V4Pd2C3 (space group R-3m)
functional: r²SCAN
heat of formation: -0.50 eV atom⁻¹

Sc4O5 (space group I4/m), (130)-oriented surface
functional: r²SCAN
vacuum work function: 2.22 eV

Ag24PdS7Br8 (space group P-1)
functional: r2SCANh
magnetization M: 0.00 μB per atom

TiNb2O6 (space group P4_2/mnm)
functional: r²SCAN
magnetization M: 0.22 μB per atom

CaNi2O5 (space group P-1)
functional: r2SCAN+U+rVV10
heat of formation: -1.42 eV atom⁻¹

SrCa2P2 (space group P-3m1)
functional: LAK
magnetization M: 0.00 μB per atom

FeWO4 (space group Cmmm)
functional: r2SCAN+U
maximum on-site magnetic moment: 4.00 Bohr magnetons
μ0M: 0.00 T
ferromagnetic stabilization energy relative to the lowest competing magnetic order: -83 meV per magnetic atom
experiment: FeWO4 (P2/c): ordered moment 4.75 μB (for Fe, 30 K, neutron powder diffraction)

Ir2Si3Se3 (space group R-3)
functional: r2SCAN+rVV10
modulus of elasticity in shear: 85 GPa
Young's modulus: 211 GPa